With PBE, we obtain for rutile (O2Ti) a mean atomic volume of 11 A^3/atom. When O2Ti (P42/mnm) is measured, the volume is 10.41 Å³/atom (diffraction).
Calculations on YCoGa5 (space group P4/mmm) with PBEsol yield a frequency of the lowest Γ-point optical mode (negative values denote imaginary frequencies) of 84.95 cm⁻¹.
Calculations on wurtzite GaN (space group P63mc) with GW (G0W0@PBE) yield a calculated Eg (direct) of 2.919 eV. Experimentally, it has a band gap of 3.39 eV (300 K).
Calculations on ZrTeO5 (space group Amm2) with MACE-MPA-0 (machine-learned potential) yield a heat of formation of -2.0 eV per atom.
Calculations on MgZn4O5 (space group P63mc) with rigid-ion Morse (force field) yield a B0 of 144 GPa.
With PET-MAD-S 1.6 (machine-learned potential), we obtain for Ga2AlInO6 (space group R3) (at 4 GPa) a mean atomic volume of 10 A^3/atom.
Calculations on Ge3Si (space group P3m1) (-1% uniaxial strain along [0001]) with PBE yield a calculated energy band gap of 0.0 eV.
With LDA, we obtain for Se2V (space group P-3m1) (remark: not the ground state) an electronic density of states near the Fermi level (within about 0.2 eV) of 0.750 states/eV per atom, a Fermi velocity averaged over the Fermi surface of 3.268 10⁵ m/s, a max. atomic spin moment ms of 0.000 μB and a spin polarisation of the electronic states near the Fermi level of 1.74 %.